* Na2MnSiO4 (space group Pc): r2SCAN+rVV10 maximum local spin moment 4.166 μB
* CaCoMnGe<sub>2</sub> (space group I-4m2), neutral point defect v<sub>Co</sub>, 25-site supercell: r2SCAN meta-GGA maximum local spin moment 3.470 μB
* TiMnCoGe (space group F-43m), (110) face, 8.1 Å thick film: r2SCAN meta-GGA (remark: doubtful) maximum local spin moment 3.604 μB
* K2PuCl6 (space group C2/m): r2SCAN meta-GGA (remark: doubtful: the run may have ended in a false, metastable or unconverged electronic or spin state) maximum local spin moment 4.346 μB
* Sr<sub>3</sub>NbFe<sub>2</sub>O<sub>9</sub> (space group P-3m1): N12-SX maximum local spin moment 3.824 μB
* Cu2WO4 (space group P-1), Ca substituting for Cu (site 1 of 5), 1 in 8: r2SCAN meta-GGA (remark: doubtful: the result may have an error that comes from the set-up or the analysis) maximum local spin moment 0.269 μB
* LiFeSn<sub>2</sub>O<sub>6</sub> (space group C2/c): TASK (remark: not the ground state) maximum local spin moment 4.210 μB
* MgMoF<sub>6</sub> (space group C2/m): HSE03 maximum local spin moment 1.271 μB
* MnSbSe2Br (space group Pnma): r2SCAN meta-GGA (remark: not the ground state) maximum local spin moment 4.545 μB
* HfZrMoO<sub>6</sub> (space group Cm): DFT-LDA maximum local spin moment 0.979 μB
* LaCrP<sub>2</sub>O<sub>8</sub> (space group P-3): TASK maximum local spin moment 3.019 μB
* VSn2Se6 (space group C2/m), sheet, 2 layers: r2SCAN+D3(BJ) maximum local spin moment 1.327 μB
* Fe<sub>2</sub>P<sub>2</sub>O<sub>7</sub> (space group C2/m), (010) face, 4.0 Å thick film: HLE16 maximum local spin moment 3.577 μB
* HfV<sub>2</sub>MoO<sub>6</sub> (space group R3): vdW-DF-C09 (remark: doubtful) maximum local spin moment 1.716 μB
* ordered Fe<sub>3</sub>Si<sub>0.5</sub>Ge<sub>0.5</sub> (space group P4/mmm): MS2 maximum local spin moment 2.531 μB
* Cs<sub>2</sub>MoOCl<sub>5</sub> (space group I4mm), (100) face, 14.3 Å thick film: DFT-LDA maximum local spin moment 0.786 μB
* CoTcCl<sub>6</sub> (space group P-31m), neutral point defect H<sub>i</sub>, 24-site supercell: HSE06 hybrid DFT maximum local spin moment 2.627 μB
* BaNbRhO<sub>6</sub> (space group P312), (11-20) face, 7.9 Å thick film: DFT-LDA maximum local spin moment 0.392 μB
* Rb<sub>2</sub>RhCo<sub>2</sub>S<sub>4</sub> (space group Fmmm), (110) face, 4.9 Å thick film: r2SCAN meta-GGA maximum local spin moment 1.923 μB
* Cs2NiBr5 (space group I4mm): HISS maximum local spin moment 1.273 μB
* CsFeGaF6 (space group P312): HISS maximum local spin moment 3.657 μB
* Cr<sub>2</sub>CuAgSbS<sub>6</sub> (space group C2): HSE06 hybrid DFT maximum local spin moment 2.976 μB, enthalpy of mixing ΔH<sub>mix</sub> from the C2/m end members Cr<sub>2</sub>Ag<sub>2</sub>SbS<sub>6</sub> and Cr<sub>2</sub>Cu<sub>2</sub>SbS<sub>6</sub> 8.051 meV per atom
* CsLiMnTe2 (space group I-4m2): MS0 (remark: not the ground state) maximum local spin moment 4.432 μB
* orthorhombic BiCrO<sub>3</sub>: SOGGA (remark: not the ground state) maximum local spin moment 2.759 μB [measured: BiCrO3 (C2/c): ordered moment = 2.55 μB (for Cr, by neutron diffraction)]